Calculated properties

compound & symmetry & case & functional & remark & result & lab value \\
\hline
CuPt-ordered Ga₂PAs & R3m & - & PBEsol & - & theoretical direct gap E_g,dir 0.941 eV & GaP0.5As0.5 (alloy, F-43m): smallest direct gap 2.04 eV (polycrystal, 1e+17 carriers per cm³, 300 K, electroreflectance) \\
GeBiTe₃ & P1̄ & neutral interstitial fluorine atom, 30-atom cell, chemical potentials of the pure elements & rVV10 & - & formation energy E_f -2.65 eV & - \\
scandium thallium indium selenide (Sc₄Tl₃InSe₈) & R3̄m & - & r2SCANh+SOC & - & average volume per atom 25.9 Å3/atom & - \\
Ir₂As₂TeSe & P2₁ & - & MACE-MPA-0 (machine-learned potential) & - & bulk modulus K 146 GPa & - \\
Th₂NSbO & - & (100) surface slab, ~10 Å thick & HSE06 & - & work function Φ 2.90 eV & - \\
Cr3Si-type Nb₃Pt & - & chromium replacing niobium, 1 out of 24 & HSE06 & - & energy of substitution 0.57 eV & - \\
RuIn₂ intermetallic & P4/mmm & silver replacing indium, 1 out of 16 & HSE06 & - & energy of substitution 0.92 eV & - \\
strontium yttrium fluoride (SrY₂F₈) & C2 & (001) surface plane, thickness t = 5.1 Å & r2SCAN & - & E_surf 0.60 J m-2 & - \\
Ca3ZnTa4N4O8 & P-42m & - & r2SCAN & - & average volume per atom 12.0 Å3/atom & - \\
Nb3VGa2C2 & P3m1 & (11-20) surface, 7.7 Å film & PBEsol & - & theoretical E_gap 0.00 eV & - \\
PdNi₄Cu₄ intermetallic & I4/mmm & (001) surface plane, thickness t = 3.5 Å & HSEsol & doubtful: the run may have ended in a false, metastable or unconverged electronic or spin state & D(E) averaged from about 0.2 eV below to about 0.2 eV above E_F 0.205 states/eV per atom; spin polarisation in the vicinity of the Fermi level -17.93 %; largest on-site spin moment 1.043 Bohr magnetons & - \\
titanium dichloride (TiCl₂) & R3m & - & rVV10 & - & average volume per atom 19.5 Å3/atom & - \\
vanadium(V) oxide (V₂O₅) & C2/m & - & PET-MAD-S 1.6+D3(BJ) (machine-learned potential) & - & average volume per atom 12.5 Å3/atom & volume 12.42 Å³/atom (diffraction) \\
BiSbAs₂ & R3m & tin replacing antimony, 1 out of 7 & LDA & - & D(E) averaged from about 0.4 eV below to about 0.4 eV above E_F 0.202 states/eV per atom & - \\
Sc3Ru2Ni & P4/mmm & (110) surface, 4.5 Å film & WC & - & theoretical E_gap 0.00 eV & - \\
LaY₂Fe₉ intermetallic & R3̄m & neutral iron on the yttrium site, 36-atom cell, chemical potentials of the pure elements & r2SCAN & doubtful: it includes the strain energy of another functional's geometry & formation energy E_f -0.17 eV & - \\
potassium niobium tin oxide (K₂NbSnO₆) & Fm3̄m & neutral missing tin atom, 40-atom cell, chemical potentials of the pure elements & mBEEF & doubtful: it includes the strain energy of another functional's geometry & formation energy E_f 8.49 eV & - \\
zirconium titanium vanadium nitride (Zr₂Ti₄VN₇) & Imm2 & - & MACE-MPA-0 (machine-learned potential) & - & E_form -1.61 eV/atom & - \\
lutetium pyrogermanate (Lu₂Ge₂O₇) & C2/m & (110) surface plane, thickness t = 10.7 Å & MACE-MPA-0+D3(BJ) (machine-learned potential) & - & E_surf 1.20 J m-2 & - \\
GaAl₃SbPAs₂ & Amm2 & - & SCAN & doubtful: the cell isn't fully relaxed & average volume per atom 23.6 Å3/atom & - \\
sodium mercury sulfide (NaHg₅S₆) & P1 & small pair separation & LDA & doubtful: it includes the strain energy of another functional's geometry & defect–defect interaction energy (negative if attractive) 0.147 eV & - \\
Zn6S2SeTe3 & Cm & neutral S interstitial, 36-atom cell, from the pure elements & optB86b-vdW & doubtful: it includes the strain energy of another functional's geometry & formation energy E_f 0.53 eV & - \\
vanadium nickel selenide (VNi₃Se₄) & P4̄3m & neutral nickel on the vanadium site, 32-atom supercell & HSE06 & - & D(E) averaged from about 0.4 eV below to about 0.4 eV above E_F 0.627 states/eV per atom & - \\
Ga₃PAs₂ & C222 & tin replacing gallium (next to 2 As and 2 P), x_Sn = 8.33% & HSE06 & - & theoretical largest energy gap near the Fermi level 1.302 eV; theoretical energy of the lowest unoccupied state relative to the highest occupied state 0.000 eV & - \\
Nb₅Bi intermetallic & Cmmm & - & r2SCAN+SOC & - & D(E) averaged from about 0.2 eV below to about 0.2 eV above E_F 0.768 states/eV per atom & - \\
Cd₃ZnS₃Te & P1 & - & SevenNet-l3i5 (machine-learned potential) & - & average volume per atom 27.0 Å3/atom & - \\
barium tantalum oxide (Ba₃Ta₂O₈) & R3̄m & tungsten replacing tantalum, 1 out of 4 & r2SCAN+D3(BJ) & - & theoretical largest energy gap near the Fermi level 4.792 eV; theoretical energy of the lowest unoccupied state relative to the highest occupied state 0.000 eV & - \\
strontium magnesium iridium oxide (SrMgIrO₆) & P312 & neutral native strontium interstitial, 27-atom supercell & PBEsol & - & D(E) averaged from about 0.4 eV below to about 0.4 eV above E_F 0.629 states/eV per atom & - \\
Au₂Ga₂Sn intermetallic & P6₃/mmc & (0001) surface plane, thickness t = 12.8 Å & HSE06 & - & work function Φ 4.09 eV & - \\
WMoRu3Co3 & P-6m2 & Fe substituting for Ru, 1 in 9 & PBEsol & - & energy of substitution 0.01 eV & - \\
MoCu intermetallic & P4/mmm & vanadium replacing molybdenum, 1 out of 16 & PET-OMat-S (machine-learned potential) & - & energy of substitution -0.30 eV & - \\
LaNi₄In₆ intermetallic & I4̄2m & (001) surface plane, thickness t = 4.7 Å & HSE06 & doubtful: it includes the strain energy of another functional's geometry & E_surf 1.18 J m-2 & - \\